Computed values

We ran r2SCAN on AcRh2 (space group Fd-3m) and found that its E_form is -0.60 eV per atom. When NV⁻ in 3C-SiC with side Sn and back Sn at (+2, +2, +2)% strain is calculated with VASP (PBE), the D is 1639 MHz, the ¹³C isotropic hyperfine constant a at the C1 site is 87.9 MHz and the carbon-13 dipolar hyperfine constant b at the C1 site is 18.1 MHz. When TiNbSi3Sb (space group Cmcm) is calculated with r2SCAN, the cell volume per atom is 16.2 A^3/atom. When CsZrNi2P2 (cesium zirconium nickel phosphide) (space group P-3m1) is calculated with r2SCAN, the magnetization M is 0.00 Bohr magnetons per atom. When Rh(111) with a top layer of Pt3Ru (temp. 250 °C, pressure 100 Pa) is calculated with RPBE (remark: counted from water less hydrogen), the energy of adsorbed oxygen is 1.10 eV. We ran our DFT code (r²SCAN) on 500 °C-grown Si_(1−x)Ge_x:Ga (x = 35%, Ga concentration 10^20 cm⁻³) and found that its log₁₀ of the hole density in cm⁻³ is 20.00 and its thermodynamic supersaturation is 0.0407 eV. We ran HSE06 on CsLaSe2 (cesium lanthanum selenide) (space group R-3m) and found that its calculated band gap Eg is 2.90 eV. When hafnium on six monolayers of aluminum nitride on GaN at a strain of −2.4% with indium in channel layer number 2 is calculated with our DFT code (LDA) (remark: planes in order from the GaN), the areal carrier density is 18.5 10¹²/cm², the φb,mean is 1.79 eV, the smallest buckling of any nitride plane is 0.58 Å and the two-dimensional electron gas (2DEG) depth is 3.45 Å. We ran r2SCAN on ScHfCo2 (space group Fm-3m) and found that its cell volume per atom is 15.6 A^3/atom. We ran r2SCAN on Ba2NiCu2N2 (barium nickel copper nitride) (space group Cmce) and found that its cell volume per atom is 19.9 A^3/atom. We ran PBE on the (100) surface of Pt2Be (space group I4/mcm) and found that its γ_surf is 1.67 J/m^2. When Mg4CdO5 (space group C2/m) is calculated with HSE06, the calculated band gap Eg is 4.43 eV. We ran r²SCAN+rVV10 on Ta9Bi (space group C2/m) (no spin) and found that its cell volume per atom is 19.0 A^3/atom. We ran r2SCAN on ScSbO4 (space group I4_1md) and found that its magnetization M is 0.00 Bohr magnetons per atom. Experimentally, LiAlO2 (P41212) has a volume of 10.43 Å³/atom (345 K, diffraction). When lithium metaaluminate (LiAlO2) (space group C2/c) is calculated with r2SCAN, the cell volume per atom is 7.8 A^3/atom. When Hf3NbC2N2 (space group R-3m) is calculated with r2SCAN, the E_form is -1.42 eV per atom. When Mo(100)|MnO|MnO is calculated with VASP (PBE+U), the φ is 2.83 eV, the energy of ordering is -16.3 meV, the in-plane stress of the film is 0.0563 N/m and the work of separation is 2.53 J/m^2. We ran PBE on Pd deposited on Rh(100) at 412 K and 0.02 ML/s and found that its activation energy for terrace diffusion is 0.725 eV. As measured, BaCa(CO3)2 (P21/m) has a volume of 13.32 Å³/atom (diffraction). When barytocalcite barium calcium carbonate is calculated with r2SCAN, the cell volume per atom is 13.3 A^3/atom. We ran r2SCAN on the (20-3) face of intermetallic Er3Pt2 (space group C2/m) and found that its γ_surf is 1.07 J/m^2. In experiments on GeS (Pnma), the volume is 20.54 Å³/atom (diffraction). We ran vdW-DF3-opt2 on orthorhombic GeS (space group Pnma) and found that its cell volume per atom is 20.7 A^3/atom. When orthorhombic caesium lead chloride (space group Pnma) (ion: Cl, by: vacancy, directions: 3) is calculated with a learned potential (on structures that it relaxed and DFT didn't), the ML-potential V_Cl diffusion barrier E_mig for transport in all three directions is 0.28 eV. Experiment gives ScVO4 (I41/amd) an optical gap of 3.49 eV (77 K, lowest band of the luminescence excitation spectrum). When zircon scandium orthovanadate is calculated with HSE06, the calculated minimum direct band gap is 4.17 eV. When InSe (dopant: Zn, doping density: 10^15.3/cm³, growth: 370 °C at anion share 1) is calculated with our DFT code (r²SCAN) (remark: an upper limit), the log10 of the compensating charge density in cm⁻³ is 12.